Calculated properties

compound & symmetry & case & method & remark & result & lab value \\
\hline
PtHfSe3Te & P3m1 & - & HSE06+D3(BJ) & - & lowest optical phonon at the zone centre (negative if imaginary) 31.46 cm⁻¹ & - \\
TaKN2 & I-42d & - & HSE06+BSE & - & binding energy of the lowest direct exciton 0.373 eV; energy of the lowest bright exciton 3.278 eV; refractive index at 589 nm with excitons 2.613 & - \\
V2WTaS8 & Pmm2 & under biaxial strain of +2.4% in the (010) plane & HSE06+D3(BJ) & - & volume 17.7 Å³ per atom & - \\
Al2BPAs2 & P3m1 & - & DFT (PBEsol) & - & computed smallest direct gap 0.298 eV & - \\
Al3N2P & P3m1 & - & HISS & - & volume 13.1 Å³ per atom & - \\
YNi2Zn & P63/mmc & - & DFT (PBEsol) & without LO-TO splitting & top optical phonon 259 cm⁻¹ & - \\
Mo2W2GeSi7 & P4mm & - & SOGGA11 & - & energy of formation -0.25 eV per atom & - \\
KInO2 & Pna21 & - & DFT-LDA & - & computed band gap 1.93 eV & - \\
Rb2GeF6 (rubidium hexafluorogermanate) & Fm-3m & fixed Cs2GeF6 cell & DFT-LDA & doubtful & hole mass (harmonic mean over directions) 8.236 m_e & - \\
CoTa4Si & I422 & - & DFT-LDA & - & volume 15.2 Å³ per atom & - \\
CaSrF2 & R-3m & - & PET-MAD-S 1.6 (machine-learned potential) & - & bulk modulus 46 GPa & - \\
rutile-type ruthenium(IV) oxide & - & uniaxially strained by +1.5% along [100] & r2SCAN+SOC & - & volume 10.4 Å³ per atom & unstrained RuO2 (P42/mnm): volume 10.45 Å³/atom (diffraction) \\
KVBrCl5 & Imm2 & - & SCAN & doubtful: it includes the strain energy of another functional's geometry & energy of formation -1.43 eV per atom & - \\
In2Sc4N & I4/mmm & - & MACE-MPA-0 (machine-learned potential) & - & elastic constant C11 109.2 GPa; elastic constant C12 44.41 GPa; elastic constant C13 35.43 GPa; elastic constant C33 123.6 GPa; elastic constant C44 -15.19 GPa & - \\
PbSbNO2 & Ima2 & - & mBEEF & doubtful: the gap is so narrow that the bands may be inverted & mean electron mass 1.10 electron masses & - \\
Al3CuP2Se2 & P-4m2 & under biaxial strain of -1% in the (001) plane & r2SCAN meta-GGA & - & volume 20.9 Å³ per atom & - \\
Zn2SnMg2Te5 & Imm2 & - & r2SCAN meta-GGA & - & density 4.614 g/cm³; mean distance to the nearest neighbour 2.730 Å; lattice constant a 4.453 Å; lattice constant b 23.00 Å; lattice constant c 6.580 Å; mean distance from the Mg site to its 4 nearest neighbours 2.796 Å & - \\
SnK2SeTe & P2_1/m & - & r2SCAN meta-GGA & - & mean electron mass 0.36 electron masses & - \\
GaCu2La & R-3m & - & AM05 & - & density of states within about 0.2 eV of the Fermi level 0.700 states/eV per atom; mean Fermi velocity 4.065 10⁵ m/s & - \\
In3Ga3As4Sb2 & P3m1 & - & r2SCAN meta-GGA & without LO-TO splitting & top optical phonon 257 cm⁻¹ & - \\
PtV & P4/mmm & under biaxial strain of +4.5% in the (100) plane & DFT (PBEsol) & - & density of states within about 0.2 eV of the Fermi level 0.818 states/eV per atom; mean Fermi velocity 4.129 10⁵ m/s; energy relative to the unstrained cell 96.94 meV/atom; mean in-plane stress, positive in tension 23.01 GPa & - \\
NbZr3C4 & Cmmm & - & PET-OMAD-S (machine-learned potential) & - & volume 12.2 Å³ per atom & - \\
SnCdAg2S2Se2 & Fmm2 & - & PBEsol+D3(BJ) & - & computed band gap 0.00 eV & - \\
Co2RuScC & P4/mmm & under biaxial strain of +2% in the (001) plane & HSE06 hybrid DFT & doubtful & energy relative to the unstrained cell 11.02 meV/atom; mean in-plane stress, positive in tension 7.108 GPa & - \\
AlCd2NO2 & Cmc2_1 & - & SevenNet-l3i5 (machine-learned potential) & - & lowest optical phonon at the zone centre (negative if imaginary) 72.67 cm⁻¹ & - \\
PtLaSbO6 & P312 & under biaxial strain of +0.8% in the (0001) plane & HSE06 hybrid DFT & - & computed band gap 4.09 eV & - \\
CaVZnF6 & P312 & +1.2% biaxial strain in the (0001) plane & CAM-B3LYP & - & lowest optical phonon at the zone centre (negative if imaginary) 123.8 cm⁻¹ & - \\
Cd2BeSTe2 & Cm & - & DFT-LDA & - & volume 25.4 Å³ per atom & - \\
NaGaPH & P3m1 & - & PBEsol+D3(BJ)+SOC & doubtful & hole mass (harmonic mean over directions) 0.311 m_e & - \\
RuMnScSi2 & I-4m2 & - & r2SCAN meta-GGA & - & density 5.574 g/cm³; mean distance to the nearest neighbour 2.485 Å; mean distance from Mn to its 4 nearest neighbours 2.377 Å; mean distance from Ru to its 4 nearest neighbours 2.377 Å & - \\
Ga3BP4 & Amm2 & - & r2SCAN meta-GGA & - & lowest optical phonon at the zone centre (negative if imaginary) 86.73 cm⁻¹; mean lattice thermal conductivity at 300 K 33.57 W/(m K); mean lattice thermal conductivity at 300 K with a single isotope of each element 35.18 W/(m K) & - \\
ordered Mg0.75Zn0.25O & P-43m & - & SevenNet-0 (machine-learned potential) & - & energy of formation -2.35 eV per atom & - \\